Computed values

We ran r²SCAN on MoO3 (C2) and found that its ΔE_f is -2.00 eV/atom. As measured, MoO3 (Pnma) has a formation enthalpy of -744.5 kJ/mol (powder, combustion calorimetry). We ran r²SCAN on Ti2CrCuS6 (Cm) and found that its ΔE_f is -1.20 eV/atom. We ran r²SCAN on SnBe2SiAs4 (Pc) and found that its ΔE_f is -0.25 eV/atom. We ran HSE on CaMgZn2(NH2)3F5 (P1) and found that its ΔE_f is -1.60 eV/atom. We ran r²SCAN on VMg2B4 (R-3m) and found that its ΔE_f is -0.39 eV/atom. We ran rev-vdW-DF2 on TiAl2Te4 (R3m) and found that its ΔE_f is -0.44 eV/atom. When Sc5Te6 (C2/m) is calculated with r²SCAN+rVV10, the ΔE_f is -1.41 eV/atom. We ran r²SCAN on Cs2La4IrSi11 (P-6m2) and found that its ΔE_f is -0.55 eV/atom. When In2Hf4C3Sb2 (P-3m1) is calculated with r²SCAN+rVV10, the ΔE_f is -0.73 eV/atom. When Ba3Na2O4 (P-3m1) is calculated with r²SCAN+rVV10, the ΔE_f is -2.29 eV/atom. When Sc2SbSe (Fd-3m) is calculated with r²SCAN, the ΔE_f is -1.46 eV/atom. When Re4Ti3Si (Im-3m) is calculated with r²SCAN, the ΔE_f is -0.41 eV/atom. When NbCu2CsSe2S2 (P-4) is calculated with r²SCAN+rVV10, the ΔE_f is -0.92 eV/atom. We ran r²SCAN+U on Sc2Ni2O7 (Fd-3m) and found that its ΔE_f is -2.21 eV/atom. When CaYZnSbO6 (Pc) is calculated with r²SCAN+rVV10, the ΔE_f is -2.65 eV/atom. When NaCuSe (P63/mmc) is calculated with r²SCAN, the ΔE_f is -0.73 eV/atom. We ran r²SCAN+rVV10 on BeNa2I4 (I-42m) and found that its ΔE_f is -1.03 eV/atom. When ThSb3N (P4/nmm) is calculated with r²SCAN+rVV10, the ΔE_f is -0.83 eV/atom. We ran r²SCAN+rVV10 on BeCd4S5 (I-4) and found that its ΔE_f is -0.85 eV/atom. When Fe2Li2O3 (C2) is calculated with r²SCAN+U+rVV10, the ΔE_f is -1.69 eV/atom. When YCa3F9 (Pm-3m) is calculated with r²SCAN+rVV10, the ΔE_f is -4.28 eV/atom. When Mo4W9Sc6Li2Na (P4/mmm) is calculated with r²SCAN, the ΔE_f is 0.04 eV/atom. We ran r²SCAN on LiGeTaWO8 (P-421m) and found that its ΔE_f is -2.44 eV/atom. When Cs2KCu44Ag6 (P-3m1) is calculated with GGA-PBEsol, the ΔE_f is 0.04 eV/atom. We ran r²SCAN on Al2Re3Si4 (Fmmm) and found that its ΔE_f is -0.39 eV/atom. We ran r²SCAN on Al2Ni3Sc (P-3m1) and found that its ΔE_f is -0.61 eV/atom. We ran r²SCAN on Ir4Cu3O12 (Im-3) and found that its ΔE_f is -0.79 eV/atom. We ran r²SCAN on AlMgBO4 (P21/m) and found that its ΔE_f is -3.00 eV/atom. We ran r²SCAN+rVV10 on GaAgSe2 (P-4m2) and found that its ΔE_f is -0.48 eV/atom. In experiments on GaAgSe2 (I-42d), the formation enthalpy is -239.4 kJ/mol (298 K, EMF). When GeS (Pbcn) is calculated with r²SCAN+rVV10, the ΔE_f is -0.24 eV/atom. In the lab, GeS (Pnma) shows a formation enthalpy of -69 kJ/mol (298 K). When Al7Ga9O24 (R3) is calculated with r²SCAN, the ΔE_f is -2.61 eV/atom. We ran r²SCAN on Ba3Sb2O8 (R-3m) and found that its ΔE_f is -2.33 eV/atom.